DFT results

According to GW (G₀W₀@LDA), SnHfO4 in No. 115 has a calculated minimum direct band gap of 3.248 eV.

In the lab, unstrained NbNaO3 (Pbcm) shows a smallest direct gap of 4.45 eV (295 K, spectroscopic ellipsometry). According to GLLB-SC, ilmenite-type NbNaO3 in No. 148 (-1% uniaxial strain along [11-20]) has a calculated minimum direct band gap of 6.646 eV.

Experiment gives unstrained PbO (P4/nmm) a smallest direct gap of 2.84 eV (300 K, optical absorption). According to HSE06@PBE, litharge (PbO) (-1% biaxial strain in the (001) plane) has a calculated minimum direct band gap of 3.244 eV.

At the HSE06@PBE level, ZnCdMgO3 in No. 156 (-1% biaxial strain in the (0001) plane) shows a calculated minimum direct band gap of 2.741 eV.